Calculated properties

Ge2Si3C3Sn2 (R3m), (11-20) surface, 5.4 Å film; r²SCAN; calculated band gap Eg 0.0 eV
AlGa2Sb3 (#156), (11-20) face, 8.8 Å thick film; PW91 (remark: doubtful: it includes the strain energy of another functional's geometry); specific surface energy 0.5 J m⁻²
W2RuZr3Si3, slab model of the (010) surface, approximately 12 Å in thickness, {10-10}-oriented in the parent hexagonal frame, titanium in place of the outermost silicon; GGA-PBE; work function Φ 3.6 eV
alpha-quartz GeO2 (#152), neutral Ge vacancy, 27-atom supercell; GGA-PBE (remark: doubtful); maximum local spin moment 0.610 μB
tetragonal Fe2BaAs2, (101) face, 3.8 Å thick film; GGA-PBE (remark: doubtful); work function Φ 4.2 eV; vs lab value: Fe2BaAs2 (122-type iron arsenide, I4/mmm): work function 1.8 eV ((001) face, photoemission spectroscopy)
Ti3ZrO8 (#121); GGA-PBEsol; average high-frequency dielectric constant 7.179; zero-frequency electronic refractive index (directional average) 2.679; Δn (ne − no) -0.346
WSeTe (#186), nanosheet, 2 layers thick; r²SCAN (remark: doubtful); conduction band minimum below the vacuum level 4.7 eV
GeTe (#62), (001) face, 8.5 Å thick film; LDA; conduction band minimum below the vacuum level 4.1 eV; vs lab value: GeTe (R3m): electron affinity 4.2 eV (2e+20 carriers per cm³, from Al-Al2O3-GeTe junction, tunnelling)
AlGa2Ta (#119); GGA-PBEsol (remark: without LO-TO splitting); highest phonon wavenumber at q = 0 (without LO–TO splitting) 300 cm^-1
Ga2TeSe (#186), nanosheet, 4 layers thick; PBE+D3 (remark: doubtful); conduction band minimum below the vacuum level 3.8 eV
Ge5Si9 (#5); r²SCAN; calculated max. energy gap near EF 0.805 eV; calculated gap between the highest occupied and lowest unoccupied levels 0.805 eV
V2Tl4O7 (#164); GGA-PBE; unit-cell parameter a 6.076 Å; lattice parameter c 7.914 Å; crystallographic density Dx 6.770 g cm⁻³; average nearest-neighbor distance 2.019 Å; smallest interatomic separation 1.704 Å; vs lab value: a = 5.939, c = 7.732 Å (293 K, diffraction); V2Tl4O7 (phase not stated): density 8.21 g/cm³ (292 K)